We ran DFT-PBEsol on the (001) surface plane of palladium ditelluride (Pa3̄, no. 205) (13.5 Å film) (remark: doubtful: the k-mesh, or the interpolation on it, may be too coarse) and found that its work function is 4.64 eV.
When the (010) surface plane of palladium platinum telluride PdPtTe₂ (P2₁/m, no. 11) (4.0 Å film) is calculated with DFT-PBEsol, the work function is 4.50 eV.
When the (111) surface plane of vacancy-ordered double perovskite WRb₂Cl₆ (17.0 Å film) is calculated with r2SCAN+rVV10, the work function is 4.09 eV.
We ran DFT-PBEsol on a (100) film of TaZrN (about 8 Å thick, with Hf for the outermost Zr) and found that its work function is 4.00 eV.
We ran DFT-PBE on the (112̄0) surface plane of WC-type zirconium monosulfide (P6̄m2, no. 187) (3.5 Å film) and found that its work function is 4.32 eV.
When a (0001) slab of rhodium silicide Rh₃Si₂ (about 10 Å thick, with Co for the outermost Rh) is calculated with DFT-PBEsol, the work function is 4.56 eV.
When the (100) surface plane of cerium copper antimonide CeCuSb₂ (P4/nmm, no. 129) (8.7 Å film) is calculated with DFT-PBEsol, the work function is 3.91 eV.
When the (0001) surface plane of molybdenum indium selenide Mo₃InSe₃ (P6₃/m, no. 176) (6.7 Å film) is calculated with DFT (LDA), the work function is 4.55 eV.
When the (110) surface plane of Pt-Cd-Pb compound PtCdPb (F4̄3m, no. 216) (4.6 Å film) is calculated with DFT-PBEsol, the work function is 4.01 eV.
When a (100) film of RuNi (about 8 Å thick ({111} on the underlying cubic axes), with Rh for the outermost Ni) is calculated with DFT-PBEsol, the work function is 5.38 eV.
When a (101̄1) slab of aluminium diboride (about 12 Å thick, with Mn for the outermost Al) is calculated with DFT-PBE, the work function is 4.69 eV.
When an isolated sheet of ReMo₂S₅Se (Cm, no. 8) (2 layers) is calculated with PBE+D3(BJ) (remark: doubtful), the work function is 4.36 eV.
When the (112̄0) surface plane of Fe₂TeSe (R3̄m, no. 166) (7.3 Å film) is calculated with DFT-PBEsol (remark: doubtful), the work function is 4.62 eV.
We ran DFT-PBEsol on an isolated sheet of TiSSe and found that its work function is 5.51 eV.
When the (110) surface of MnPtAs (F-43m) (8.4 Å film) is calculated with DFT-PBE, the work function is 4.50 eV.
When the (11-20) surface of CuZnSe2 (R3m) (5.8 Å film) is calculated with DFT-PBEsol, the work function is 5.66 eV.
When the (110) surface plane of SiGeC₂ (P4/mmm, no. 123) (8.5 Å film) is calculated with DFT-PBE, the work function is 4.48 eV.
We ran DFT-PBE on the (110) surface of LiCaMg2 (P4/mmm) (10.2 Å film) and found that its work function is 3.13 eV.
We ran DFT (LDA) on the (100) surface plane of K-Zn-Ga compound KZn₂Ga₂ (P4/nmm, no. 129) (8.9 Å film) and found that its work function is 3.35 eV.
When the (001) surface plane of rocksalt hafnium(III) nitride (9.1 Å film) is calculated with DFT-PBEsol, the work function is 2.26 eV. In the lab, HfN (Fm-3m) shows a work function of 3.7 eV.
We ran DFT-PBEsol on the (110) surface plane of columbium (14.0 Å film) and found that its work function is 4.23 eV. Experimentally, it has a work function of 4.63 eV ((110) face).
When the (010) surface plane of FeB-type titanium monosilicide (Pnma, no. 62) (11.0 Å film) is calculated with DFT-PBEsol, the work function is 4.00 eV.
We ran DFT-PBEsol on a (0001) slab of Mn-Sn compound Mn₃Sn (about 8 Å thick, with Fe for the outermost Mn) and found that its work function is 4.73 eV.
When the (100) surface plane of tantalum niobium nitride TaNb₃N₄ (Imm2, no. 44) (5.9 Å film) is calculated with DFT (r2SCAN), the work function is 3.86 eV.